{"compound": "Cu1 Ga2 P1 Se2", "space_group": "I-4m2, no. 119", "method": "PBEsol", "elastic constant C44 [GPa]": 47.25, "isotropic Poisson ratio (VRH)": 0.294, "longitudinal sound velocity vl (polycrystalline) [km/s]": 4.892, "transverse elastic wave velocity in the polycrystal [km/s]": 2.643, "Debye temperature derived from elastic moduli [K]": 318.3}
{"compound": "O3 Sc2", "space_group": "R-3c, no. 167", "method": "r2SCAN", "elastic constant C44 [GPa]": 93.12, "isotropic Poisson ratio (VRH)": 0.296, "longitudinal sound velocity vl (polycrystalline) [km/s]": 8.885, "transverse elastic wave velocity in the polycrystal [km/s]": 4.783, "Debye temperature derived from elastic moduli [K]": 698.6, "experimental value": "O3 Sc2 (Ia-3): Poisson's ratio 0.288 (polycrystal, 99.8% dense, ultrasonic pulse-echo), longitudinal speed of sound 8.803 km/s (polycrystal, 99.8% dense, ultrasonic pulse-echo), transverse speed of sound 4.801 km/s (polycrystal, 99.8% dense, ultrasonic pulse-echo)"}
{"compound": "B1 Ca1 N1 Ru1", "space_group": "P4/nmm, no. 129", "method": "PET-OMAD-S (machine-learned potential)", "elastic constant C44 [GPa]": 73.72, "isotropic Poisson ratio (VRH)": 0.278, "longitudinal sound velocity vl (polycrystalline) [km/s]": 6.978, "transverse elastic wave velocity in the polycrystal [km/s]": 3.869, "Debye temperature derived from elastic moduli [K]": 550.4}
{"compound": "Mg3Zr2", "space_group": "R-3m", "method": "SevenNet-0 (machine-learned potential)", "elastic constant C44 [GPa]": 12.79, "isotropic Poisson ratio (VRH)": 0.377}
{"compound": "Mn1 Ni1 P1", "space_group": "P4/nmm, no. 129", "method": "PET-OMat-S (machine-learned potential)", "elastic constant C44 [GPa]": 75.69, "isotropic Poisson ratio (VRH)": 0.291, "longitudinal sound velocity vl (polycrystalline) [km/s]": 6.471, "transverse elastic wave velocity in the polycrystal [km/s]": 3.515, "Debye temperature derived from elastic moduli [K]": 518.4}
{"compound": "As4 La8 S3 Sb1", "space_group": "R-3m, no. 166", "method": "MACE-MPA-0 (machine-learned potential)", "elastic constant C44 [GPa]": 51.69, "highest Γ-point phonon frequency of the simulation cell [cm⁻¹]": 198.9, "mixing energy relative to La₈As₅S₃ and La₈Sb₅S₃ in the R-3m structure [meV per atom]": 11.10, "isotropic Poisson ratio (VRH)": 0.257, "longitudinal sound velocity vl (polycrystalline) [km/s]": 4.489, "transverse elastic wave velocity in the polycrystal [km/s]": 2.567}
{"compound": "Co7 Ni1 Pd2", "space_group": "P3m1, no. 156", "method": "PET-OMat-S (machine-learned potential)", "elastic constant C44 [GPa]": 70.38, "isotropic Poisson ratio (VRH)": 0.296}
{"compound": "Ir3Co4", "space_group": "I4/mmm", "method": "PET-OMat-S (machine-learned potential)", "elastic constant C44 [GPa]": 182.7, "isotropic Poisson ratio (VRH)": 0.233, "longitudinal sound velocity vl (polycrystalline) [km/s]": 5.102, "transverse elastic wave velocity in the polycrystal [km/s]": 3.010, "Debye temperature derived from elastic moduli [K]": 427.2}
{"compound": "Ru2Pt3", "space_group": "R-3m", "method": "MACE-MPA-0 (machine-learned potential)", "elastic constant C44 [GPa]": 63.42, "isotropic Poisson ratio (VRH)": 0.337, "longitudinal sound velocity vl (polycrystalline) [km/s]": 4.884, "transverse elastic wave velocity in the polycrystal [km/s]": 2.422, "Debye temperature derived from elastic moduli [K]": 328.2}
{"compound": "Ba3 O8 Ru2", "space_group": "R-3m, no. 166", "method": "CHGNet 0.3.0 (machine-learned potential)", "elastic constant C44 [GPa]": 14.06, "highest Γ-point phonon frequency of the simulation cell [cm⁻¹]": 788.2, "isotropic Poisson ratio (VRH)": 0.385, "longitudinal sound velocity vl (polycrystalline) [km/s]": 3.527, "transverse elastic wave velocity in the polycrystal [km/s]": 1.526, "Debye temperature derived from elastic moduli [K]": 197.3}
{"compound": "ordered Hf₀.₅Zr₀.₅Au", "space_group": "P4mm, no. 99", "method": "PET-OMat-S (machine-learned potential)", "elastic constant C44 [GPa]": 85.54, "isotropic Poisson ratio (VRH)": 0.296, "longitudinal sound velocity vl (polycrystalline) [km/s]": 3.950, "transverse elastic wave velocity in the polycrystal [km/s]": 2.127, "Debye temperature derived from elastic moduli [K]": 261.2}
{"compound": "Bi2 La2 P1 Sc2", "space_group": "I4/mmm, no. 139", "method": "PET-MAD-S 1.6 (machine-learned potential)", "elastic constant C44 [GPa]": 13.16, "isotropic Poisson ratio (VRH)": 0.300, "longitudinal sound velocity vl (polycrystalline) [km/s]": 3.776, "transverse elastic wave velocity in the polycrystal [km/s]": 2.018, "Debye temperature derived from elastic moduli [K]": 219.0}